Simulation summary

According to mBEEF, MoZr<sub>2</sub>TiN<sub>2</sub> (Amm2) has a reflectance (589 nm) of 52.87 %, a RI at 589 nm of 3.303, an extinction coefficient k at 589 nm of 3.084, a RI at 193 nm of 1.813 and an extinction coefficient k at 193 nm of 2.261. At the r2SCAN level, RhAl<sub>3</sub> (P6<sub>3</sub>/mmc) shows a reflectance (589 nm) of 44.03 %, a RI at 589 nm of 3.812, an extinction coefficient k at 589 nm of 2.022 and an extinction coefficient k at 193 nm of 2.844. At the G0W0+BSE level, CdSnSi<sub>2</sub>O<sub>7</sub> (C2) shows a reflectance (589 nm) of 8.208 % and a RI at 589 nm of 1.803. According to r2SCAN, TaCo<sub>3</sub>Al<sub>2</sub> (P4/mmm) has a reflectance (589 nm) of 50.38 %, a RI at 589 nm of 3.129, a RI at 193 nm of 1.872 and an extinction coefficient k at 193 nm of 2.535. At the PBEsol level, NiCo<sub>2</sub>Sn<sub>2</sub> (Pmma) (lattice parameters set to NiCo<sub>2</sub>Ge<sub>2</sub> values) shows a reflectance (589 nm) of 53.35 %, a RI at 589 nm of 2.242, an extinction coefficient k at 589 nm of 2.951, a RI at 193 nm of 2.177 and an extinction coefficient k at 193 nm of 2.317. According to HSE06, 4H-Ge (shear strain of +3% between the [11-20] and [1-100] directions) (remark: doubtful: the k-mesh, or the interpolation on it, may be too coarse) has a reflectance (589 nm) of 43.68 % and a RI at 589 nm of 4.816. In experiments on unstrained Ge (Fd-3m), the refractive index is 4.0034 (at 9720 nm, 300 K). At the r2SCAN level, CsCd4Bi3 (P4/mmm) shows a reflectance (589 nm) of 48.77 %, a RI at 589 nm of 3.991, an extinction coefficient k at 589 nm of 2.501, a RI at 193 nm of 0.536 and an extinction coefficient k at 193 nm of 1.716. According to PBEsol, NaAu<sub>5</sub>Zn (I-4m2) (lattice parameters set to SrAu<sub>5</sub>Zn values) has a reflectance (589 nm) of 71.66 %, a RI at 589 nm of 1.794, an extinction coefficient k at 589 nm of 4.185, a RI at 193 nm of 0.943 and an extinction coefficient k at 193 nm of 1.402. According to PBEsol, CrMn<sub>3</sub>Ni<sub>2</sub> (Amm2) (biaxially strained by +2.4% in the (001) plane, cell otherwise fixed) has a reflectance (589 nm) of 72.67 %, a RI at 589 nm of 3.696, an extinction coefficient k at 589 nm of 5.660, a RI at 193 nm of 1.085 and an extinction coefficient k at 193 nm of 2.150. At the r2SCAN level, Ni<sub>7</sub>GaAs<sub>2</sub> (I4/mmm) shows a reflectance (589 nm) of 63.53 %, a RI at 589 nm of 2.237, an extinction coefficient k at 589 nm of 3.750, a RI at 193 nm of 1.723 and an extinction coefficient k at 193 nm of 1.820. At the PBEsol level, KCoGaF<sub>6</sub> (P312) shows a reflectance (589 nm) of 3.986 %, a RI at 589 nm of 1.499, an extinction coefficient k at 589 nm of 0.002, a RI at 193 nm of 1.662 and an extinction coefficient k at 193 nm of 0.265. At the MS-PBEl level, Nb<sub>2</sub>Cu<sub>3</sub> (P4/nmm) (remark: doubtful) shows a reflectance (589 nm) of 56.94 %, a RI at 589 nm of 2.708 and an extinction coefficient k at 589 nm of 3.377. According to r2SCAN, CaRhC (P4<sub>2</sub>/mmc) (remark: doubtful) has a reflectance (589 nm) of 64.91 %, a RI at 589 nm of 1.444 and an extinction coefficient k at 589 nm of 3.238. According to r2SCAN, NbCo<sub>3</sub>Al<sub>2</sub> (P4/mmm) has a reflectance (589 nm) of 53.18 %, a RI at 589 nm of 3.321, an extinction coefficient k at 589 nm of 3.115, a RI at 193 nm of 1.702 and an extinction coefficient k at 193 nm of 2.316. According to r2SCAN, YAuZn<sub>4</sub> (F-43m) (lattice parameters set to YRhZn<sub>4</sub> values) has a reflectance (589 nm) of 66.14 %, a RI at 589 nm of 3.672, an extinction coefficient k at 589 nm of 4.642, a RI at 193 nm of 0.953 and an extinction coefficient k at 193 nm of 2.086. At the G0W0+BSE level, Ba<sub>2</sub>MgSeO<sub>6</sub> (Fm-3m) shows a reflectance (589 nm) of 11.91 % and a RI at 589 nm of 2.054. According to r2SCAN, In3Au2P5 (P4/mmm) has a reflectance (589 nm) of 55.10 %, an extinction coefficient k at 589 nm of 3.165 and a RI at 193 nm of 1.095. At the r2SCAN level, TiNi4Al5 (P4/mmm) (+2% biaxial strain in the (001) plane, other dimensions held) shows a reflectance (589 nm) of 49.20 %, a RI at 589 nm of 2.425, an extinction coefficient k at 589 nm of 2.714, a RI at 193 nm of 1.673 and an extinction coefficient k at 193 nm of 2.372. At the vdW-DF2 level, antiperovskite Co<sub>4</sub>N (pressure: 16 GPa) shows a reflectance (589 nm) of 56.43 %, a RI at 589 nm of 2.542, an extinction coefficient k at 589 nm of 3.285, a RI at 193 nm of 1.120 and an extinction coefficient k at 193 nm of 2.264. At the PBEsol level, NaCl-type InTe (uniaxial ε_[110] = +2%, ε<sub>⊥</sub> = 0) shows a reflectance (589 nm) of 57.08 %, a RI at 589 nm of 4.638, an extinction coefficient k at 589 nm of 3.382, a RI at 193 nm of 1.170 and an extinction coefficient k at 193 nm of 2.204. At the r2SCAN level, CuPdCo<sub>2</sub>O<sub>4</sub> (P2/m) shows a reflectance (589 nm) of 38.01 %, an extinction coefficient k at 589 nm of 1.848 and a RI at 193 nm of 1.738. At the HSE06+BSE level, post-perovskite MgSiO<sub>3</sub> (pressure: 3 GPa) shows a reflectance (589 nm) of 8.697 % and a RI at 589 nm of 1.837. Measurements on MgSiO3 (enstatite (orthorhombic)) at ambient pressure find a refractive index of 1.65 (at 589 nm, single value). At the r2SCAN level, Ba<sub>2</sub>YZrO<sub>6</sub> (C2/m) (biaxially strained by +2.25% in the (010) plane, cell otherwise fixed) shows a reflectance (589 nm) of 6.489 %, a RI at 589 nm of 1.681, an extinction coefficient k at 589 nm of 0.047, a RI at 193 nm of 2.546 and an extinction coefficient k at 193 nm of 0.962. According to PBEsol, Al2Ga2N3As (P3m1) has a reflectance (589 nm) of 12.97 %, a RI at 589 nm of 2.010, an extinction coefficient k at 589 nm of 0.422, a RI at 193 nm of 2.209 and an extinction coefficient k at 193 nm of 1.785.